Calculated properties

[r2SCAN meta-GGA] tetragonal Zn3InSi [No. 123]: mean atomic volume = 17.8 Å^3/atom
[r²SCAN+DMFT at 600 K with a fixed double counting] hexagonal ScMnC2 [No. 194], double counting: fixed, bands: r2scan, kelvin: 600: DMFT magnetic-ion character of the band-edge states (lesser of the two edge values, 0 if there is no gap or a broad band defines it) = 0.00 %
[HSE06 hybrid DFT] monoclinic K3Fe2GaO6 [No. 4]: computed smallest valence-to-conduction band separation at the same k-point = 4.53 eV
[r²SCAN+rVV10] tetragonal Zn9Be2Mn2As2Te10 [No. 115]: mean atomic volume = 25.5 Å^3/atom
[r2SCAN meta-GGA] monoclinic ScZrMn2Si2 [No. 14]: spin-spiral energy gain over the lowest collinear state = 0.0 meV per magnetic atom, turn angle per unit length of the magnetic spiral = 0 ° per nm, angular deviation δθ from collinearity for the nearest twisted spin pair in the magnetic spiral = 0.00 °
[r²SCAN+U] tetragonal K2BaFe6O11 [No. 100]: bulk modulus = 64 GPa
[r²SCAN+rVV10] GeSiS [C222]: formation energy = -0.33 eV/atom
[r2SCAN meta-GGA] triclinic Ca2Ti5O12 [No. 2]: computed smallest valence-to-conduction band separation at the same k-point = 3.00 eV
[r²SCAN+U+rVV10] orthorhombic CoHfSnO6 [No. 19]: maximum local magnetic moment = 0.95 μ_B, magnetization = 0.00 T, FM stabilisation energy against the most favourable competing order = -3 meV per magnetic atom
[the learned potential PET-MAD, at its own relaxed structure and not DFT's] LaInO3 [R-3c]: mean atomic volume of the MLFF-optimized structure = 14.01 Å^3/atom, MLIP formation energy (MLIP-relaxed structures) = -2.755 eV/atom, energy relative to competing phases from a machine-learning potential at its own optimized geometries = 44 meV/atom [expt.: LaInO3 (Pnma): volume = 13.97 Å³/atom (295 K, diffraction)]
[r2SCAN meta-GGA] monoclinic BaLaSbO5 [No. 12], without spin polarization: mean atomic volume = 15.7 Å^3/atom
[r²SCAN+rVV10] monoclinic Ag3CuTeS [No. 11], (10-1) facet: γ_surf = 0.41 J/m^2